Si2C2H3Cl5 (P-1): theory against experiment

Volume
- calculated, PET-MAD-S 1.6+D3(BJ) (machine-learned potential): 18.48 Å³/atom
- calculated, DFT (r2SCAN): 20.21 Å³/atom
- calculated, HSE06+D3(BJ): 18.51 Å³/atom
- calculated, PET-OMAD-S+D3(BJ) (machine-learned potential): 17.71 Å³/atom
- calculated, r2SCAN+rVV10: 18.36 Å³/atom
- calculated, PET-OMat-S+D3(BJ) (machine-learned potential): 18.82 Å³/atom
- calculated, r2SCAN+D3(BJ): 18.62 Å³/atom
- calculated, HSE06+D3: 19.84 Å³/atom
- calculated, rVV10: 18.26 Å³/atom
- calculated, DFT-LDA: 16.06 Å³/atom
- measured: 18.94 Å³/atom (293 K, diffraction)